compound  symmetry  case  observed  functional  remark  electron affinity [eV]
Mg₂SnSiN₄ (1 0 0) surface  I4̄  film thickness 9.4 Å  -  DFT (PBEsol)  -  5.07
3R-MoTe₂  R3m  isolated sheet, 4 ML  MoTe2 (P63/mmc): electron affinity 4.14 eV (film, 5.6 nm, UPS valence edge combined with the Tauc gap)  DFT-LDA  doubtful  4.30
NaSi2N3  Cmc21  (110) surface, 14.3 Å film  -  HSE06@PBE  -  1.02
zinc-blende AlP (1 1 0) surface  -  film thickness 5.8 Å  -  DFT (PBEsol)  -  5.29
Bi₂Te₂Se  -  isolated sheet, at an in-plane biaxial strain of -1%  -  DFT (PBEsol)  -  4.43
MgZn₂S₃ (0 1 0) surface  Cm  film thickness 5.7 Å  -  optB88-vdW  -  3.18
MgZnO₂ (112̄0) surface  R3̄m  film thickness 9.1 Å  -  HSE06 hybrid DFT  -  3.31
Mo₂SeS₃  Cm  isolated sheet, 2 ML  -  HSE06@PBE  doubtful  3.75
high-temperature LaBO₃ (0 1 0) surface  -  film thickness 7.7 Å  -  PBE0@PBE  doubtful  1.02
Au₂SO₄  Fddd  isolated sheet, 4 ML  -  HSE06 hybrid DFT  -  3.77
SC16 GaAs  Pa-3  (110) surface, 12.2 Å film  GaAs (F-43m): electron affinity 4.07 eV (single crystal, (110) face, photoelectric threshold minus gap)  DFT (PBEsol)  -  4.38
ferroelectric LiTaO3  R3c  (11-20) surface, 10.4 Å film  -  DFT (PBE)  -  3.12
CdBr₂  -  In_Cd in a sheet, 1 out of 12  -  DFT (PBE)  -  5.11
β-GaN (1 1 0) surface  -  film thickness 6.4 Å  GaN (P63mc): electron affinity 4.1 eV  r2SCAN meta-GGA  -  4.16
HfTiO4  P2/c  (001) surface, 10.1 Å film  -  HSE06 hybrid DFT  -  3.17
ZnSiN₂ (112̄0) surface  R3m  film thickness 9.2 Å  -  AM05  -  4.17